Computed values

PBEsol gives Pd4InGa5 [Cm] a mean atomic volume of 16.7 A^3/atom.
r2SCAN predicts that Ca2Ti2SnO8 [C2/m] (+3% uniaxial deformation along [001]) (remark: doubtful) has a me* of 2.17 mₑ.
WC predicts that rambergite (manganous sulfide) (3 GPa) (remark: not the ground state) has a theoretical Eg of 0.00 eV.
PBEsol gives Sc2Rh4TlAl [P4/mmm] a bulk modulus B of 173 GPa.
r2SCAN gives In2Ga2B4AsP7 [P1] (P1 configuration, 32% heteroatomic pairs) a mean atomic volume of 16.9 A^3/atom.
HISS predicts that NaCl-type gallium monotelluride (4 GPa) has a DOS within ~0.2 eV of EF of 0.337 states/eV per atom and a mean carrier speed at the Fermi energy of 13.12 10⁵ m/s.
PBEsol+D3(BJ) gives C6H4ClN3 [P-1] (1 GPa) (remark: doubtful) a me* of 3.54 mₑ.
LDA predicts that Si5CSn4 [R3m] (remark: doubtful: it includes the strain energy of another functional's geometry) has a ΔEf of 0.39 eV atom⁻¹.
optPBE-vdW gives YCl3 [Pmmn] a strong-absorption edge at α = 10 × 10⁴ cm⁻¹ of 4.334 eV, a spectral reflectance at 589 nm of 10.62 %, a refractive index at a wavelength of 589 nm of 1.967, an absorption index k at 589 nm of 0.000, a refractive index at a wavelength of 193 nm of 2.578 and an absorption index k at 193 nm of 0.723.
TASK gives CrGaB2O6 [R-3] (spins parallel) a maximum local spin moment of 3.053 μ_B.
optPBE-vdW predicts that Zr4Ir2Co [R-3m] (8 GPa) has a net spin moment of 0.13 μ_B/atom.
vdW-DF2 predicts that Fe2InSi [P4/mmm] has a theoretical Eg of 0.00 eV.
When P (Cmce) is measured, the volume is 19.03 Å³/atom (293 K, diffraction). rev-vdW-DF2 predicts that P (elemental phosphorus) [R-3m] (initial symmetry R-3m) has a mean atomic volume of 18.1 A^3/atom.
LDA predicts that SrLaAlO4 (lanthanum strontium aluminate) [I4mm] (remark: doubtful: it includes the strain energy of another functional's geometry) has a ΔEf of -3.52 eV atom⁻¹.
SevenNet-0 (machine-learned potential) predicts that Pb3Ge2Sn [I-4m2] has an elastic constant C11 of 37.50 GPa, an elastic constant C12 of 28.24 GPa, an elastic constant C13 of 32.89 GPa, an elastic constant C33 of 46.59 GPa and an elastic constant C44 of 0.12 GPa.
r2SCAN gives SnS (stannous sulfide) [P63/mmc] a DOS within ~0.2 eV of EF of 0.138 states/eV per atom.
r2SCAN gives Ni5CuIn2 [R-3m] a mean atomic volume of 12.8 A^3/atom.
r2SCAN gives Pt10SnPb [Pmmm] a lattice parameter a of 3.977 Å, a cell parameter along the b axis of 4.069 Å, a lattice parameter c of 12.04 Å, a density of 19.40 g/cm^3 and a nearest-neighbor distance averaged over all atoms of 2.803 Å.
PBEsol predicts that Cs2Li4WO6 [P-3m1] has a lowest q = 0 optical phonon frequency ν_opt (minus sign if imaginary) of -91.01 1/cm.
r2SCAN+D3(BJ) gives Bi2Te3 (dibismuth tritelluride) [C2/m] (1.5 GPa) a DOS within ~0.2 eV of EF of 0.040 states/eV per atom.
PBEsol gives Ba2AgAl [R3m] a DOS within ~0.2 eV of EF of 0.790 states/eV per atom, a mean carrier speed at the Fermi energy of 2.673 10⁵ m/s, a GH of 6.37 GPa, a VRH-averaged elastic modulus E of 16.48 GPa, an elastic constant C11 of 37.27 GPa and an elastic constant C12 of 12.94 GPa.
vdW-DF-C09 gives cyclododecasulfur (elemental sulfur) a theoretical direct gap Eg,dir of 2.306 eV.
EAM (force field) predicts that TiFePb [Cmcm] has a mean atomic volume of 19.4 A^3/atom.
PBEsol predicts that Hf4Zr2FeAs2 [Amm2] has a DOS within ~0.2 eV of EF of 0.873 states/eV per atom.
PBEsol gives orthorhombic barium vanadium trisulfide a ΔEf of -1.47 eV atom⁻¹.
HSE06+D3(BJ) gives HgVS2 [Pmc21] (AFM, alternating (100) planes) a theoretical Eg of 0.00 eV.
PBEsol predicts that In2Si2S5O [Cm] has a ΔEf of -0.76 eV atom⁻¹.
r2SCAN predicts that In5BAs6 [Pm] ((001) biaxial strain, ε = +2%) has a strain energy Es of 7.628 meV per atom and a mean in-plane stress σ∥ (positive = tensile) of 2.342 GPa.
SevenNet-0 (machine-learned potential) predicts that CuAl2PSe2 [I-4m2] has a ΔEf of -0.64 eV atom⁻¹.
LDA gives Hf2ZrSe4Te2 [Cm] a DOS within ~0.2 eV of EF of 0.150 states/eV per atom.
PET-MAD-S 1.6 (machine-learned potential) gives Ag3AsS3Te [R3m] (remark: doubtful: it relaxed to a cell whose proportions differ from the given one's by over 8%) a ΔEf of 0.00 eV atom⁻¹.
PET-OMat-S (machine-learned potential) predicts that Au2AlGaO4 [R-3m] has an elastic constant C44 of 34.22 GPa, a Poisson's ratio νH in the Hill approximation of 0.319, a polycrystalline longitudinal elastic wave velocity vl of 5.002 km/s, a transverse acoustic velocity vT in polycrystalline form of 2.579 km/s and a θD^el of 375.6 K.